Computed values

Compound & Space group & System & Theory & Remark & Magnetic moment per atom [Bohr magnetons per atom] & measured \\
\hline
TiNb$_{2}$Mn$_{3}$ & P4/mmm & +0.5% uniaxial deformation along [100] & PBEsol & - & 0.05 & - \\
RuNi$_{7}$ & Fm$\bar{3}$m & - & LAK & - & 0.95 & - \\
Mn$_{2}$Ge & P6$_{3}$/mmc & +3% shear deformation between [0001] and [11$\bar{2}$0] & r²SCAN+rVV10 & - & 2.11 & - \\
CrRh$_{4}$ & I4/m & under uniaxial strain of +1% in the [100] direction, other dimensions fixed & rev-vdW-DF2 & - & 0.32 & - \\
monoclinic wolframite-type CuWO4 & P2/c & +2% biaxial strain in the (010) plane & r2SCAN & not the ground state & 0.17 & - \\
GdCuO$_{2}$ & P6$_{3}$/mmc & (0001) in-plane biaxial strain of -1% & LDA+U & - & 1.75 & - \\
FePb$_{2}$ & P4$_{2}$/mnm & - & LAK & not the ground state & 0.88 & - \\
AlB2-type MnB$_{2}$ & - & - & EV93 & - & 0.00 & saturation moment per atom = 0.0833 μB (AlB2 type, bulk magnetic measurements) \\
EuAgSeF & P4/nmm & +3% uniaxial strain along [110], other dimensions held & r2SCAN & - & 1.75 & - \\
B2 TiCu & Pm$\bar{3}$m & fixed TiRu cell & HSE06 & - & 0.60 & - \\
AgCuF$_{6}$ & R$\bar{3}$ & - & HISS & - & 0.00 & - \\
CaMnSe$_{2}$O$_{8}$ & C2/m & - & LDA+U & - & 0.42 & - \\
PtMn & P4/mmm & +2.25% biaxial strain in the (110) plane & HSE06 & - & 0.00 & - \\
paramontroseite VO2 & Pnma & +2% biaxial strain in the (001) plane & PBEsol & - & 0.33 & - \\
ordered VSe$_{1.5}$Te$_{0.5}$ & P$\bar{6}$m2 & fixed Mo$_{2}$Se$_{3}$Te cell & HSE06+D3(BJ) & - & 0.35 & - \\
CaMn2Ge2 & Fmmm & - & r2SCAN & - & 1.53 & - \\
CoPt2Ni & P2/m & -1.2% biaxial strain in the (001) plane & r2SCAN & - & 0.86 & - \\
Ca$_{2}$CrSbO$_{6}$ & C2/m & - & HISS & - & 0.30 & Ca2CrSbO6 (P21/c): saturation moment per atom = 0.236 μB (powder, 5 K, magnetometry) \\
Ni5Pb & R32 & on the lattice of Pd5Pb & HSE06 & doubtful: the cell isn't fully relaxed & 0.58 & - \\
Heusler FeCo$_{2}$Ge & Fm$\bar{3}$m & +2.4% uniaxial deformation along [110] & WC & - & 1.36 & unstrained FeCo2Ge (Fm-3m): saturation moment per atom = 1.42 μB (polycrystal, saturation magnetisation at 5 K) \\
ZrWCoSi$_{2}$ & I$\bar{4}$m2 & (110) in-plane biaxial strain of +3% & BEEF-vdW & - & 0.31 & - \\
YTi2Mn3 & P4/mmm & - & r2SCAN & doubtful & 1.18 & - \\
BaVNiP$_{2}$ & I$\bar{4}$m2 & - & vdW-DF-cx & - & 0.17 & - \\
TmAgSe2 & P-421m & - & HSE06 & - & 0.50 & - \\
FePtNi & I4mm & +2.4% biaxial strain in the (110) plane & PBEsol+SOC & - & 1.25 & - \\
Mn$_{2}$Ga$_{2}$Ge & P$\bar{3}$m1 & - & LDA & - & 0.76 & - \\
MnPd$_{2}$Pb & Fm$\bar{3}$m & +2.4% biaxial strain in (001), no Poisson relaxation & LAK & - & 1.12 & - \\
NaCrTiS$_{4}$ & Cm & at 2.5 GPa & LAK & - & 0.43 & - \\
PtNi$_{2}$Pb & I$\bar{4}$m2 & fixed PtNi$_{2}$Ga cell & PBEsol+SOC & - & 0.00 & - \\
FePt$_{2}$Ni & P4/mmm & -0.75% uniaxial deformation along [001] & r2SCAN & - & 1.29 & - \\
CuNiGe$_{3}$O$_{8}$ & Cm & - & vdW-DF-C09 & - & 0.15 & - \\
BaCu$_{3}$O$_{4}$ & Cmmm & (010) in-plane biaxial strain of +1% & BEEF-vdW & - & 0.10 & - \\